Calculated properties

Hf4N [Pm-3m], -1.5% uniaxial strain along [001]
functional: SCAN+rVV10
cell volume per atom: 17.5 Å3/atom

AgRhSe2 [R-3m, #166]
functional: r2SCAN
heat of formation: -0.30 eV per atom

Heusler TiCo2Al [Fm-3m, #225]
functional: AM05+SOC
density of states N(E) averaged over approximately EF ± 0.2 eV: 0.631 states/eV per atom
largest single-site spin moment (m_max): 0.475 Bohr magnetons
maximum on-site orbital magnetic moment (absolute value): 0.011 Bohr magnetons
experimental value: ordered moment = 0.35 μB (for Co)

KRuSe2 [R3m]
functional: PBEsol
heat of formation: -0.51 eV per atom

FeCo2Pt [P4/mmm, #123]
functional: mBEEF
heat of formation: -0.26 eV per atom

BaNiCl6 [R-3m, #166]
functional: r2SCANh
calculated band-gap energy: 0.91 eV

Heusler YPd2Sn
functional: HSE06
remark: without LO-TO splitting
top zone-centre optical mode: 170 cm⁻¹

CuIn2BiSe2 [I-4m2, #119]
functional: r2SCAN
lowest optical-branch frequency at the BZ center (negative for an imaginary mode): 22.78 cm⁻¹

In4AlAs5 [R3m, #160]
functional: MACE-MPA-0 (machine-learned potential)
cell volume per atom: 28.3 Å3/atom

Cs2BaZn2Se4 [C2/m, #12]
functional: AM05
calculated band-gap energy: 1.70 eV

Rb2Cd2OSe2 [C2/m, #12]
functional: PBEsol
mean clamped-ion dielectric constant: 5.189
directionally averaged long-wavelength refractive index: 2.278

Pb2Sn2SeSTe2 [Pm]
functional: PBEsol
cell volume per atom: 29.0 Å3/atom

Zr2PtH2 [I4/mmm, #139]
functional: SevenNet-0 (machine-learned potential)
remark: without LO-TO splitting
top zone-centre optical mode: 1078 cm⁻¹

CuRhS2 [R-3m, #166]
functional: HSE06
calculated density: 5.259 g/cm³
avg. NN distance rNN: 2.207 Å
a: 3.554 Å
c lattice constant: 19.97 Å
mean distance between the copper site and the 2 closest atoms: 2.155 Å

Ti2MoPd [P4/mmm]
functional: r2SCAN
calculated band-gap energy: 0.00 eV

Hf2In2N [R-3m]
functional: r2SCAN
remark: without LO-TO splitting
top zone-centre optical mode: 521 cm⁻¹

Sn2S3Te [P3m1, #156], with the lattice vectors of Zr2S3Te
functional: rVV10
density of states N(E) averaged over approximately EF ± 0.2 eV: 0.377 states/eV per atom

Ru6AlSi [P4/mmm]
functional: r2SCAN+rVV10
heat of formation: 0.04 eV per atom

PdGeS4 [P2/m]
functional: r2SCAN+rVV10
calculated band-gap energy: 0.45 eV

Ga3AlAs2Sb2 [R3m, #160], uniaxially strained by +1% along [1-100]
functional: PBEsol
cell volume per atom: 25.8 Å3/atom

Ba2FeInO6 [Fm-3m, #225]
functional: HSE06
remark: not the ground state
G_VRH: 86.16 GPa
Young's modulus (Voigt–Reuss–Hill average): 215.4 GPa
elastic stiffness c11: 247.8 GPa
elastic stiffness c12: 91.59 GPa
elastic stiffness c44: 91.99 GPa
largest single-site spin moment (m_max): 2.859 Bohr magnetons

YVN2 [P6_3/mmc, #194], with the lattice vectors of YNbN2
functional: PET-OMat-S (machine-learned potential)
remark: without LO-TO splitting
top zone-centre optical mode: 552 cm⁻¹

ZnO
functional: DD-r2SCANH
calculated band-gap energy: 3.32 eV
experimental value: band gap = 3.4 eV (0 K)

AuIn2 [Fm-3m, #225]
functional: HISS
cell volume per atom: 23.4 Å3/atom
experimental value: volume = 22.91 Å³/atom (diffraction)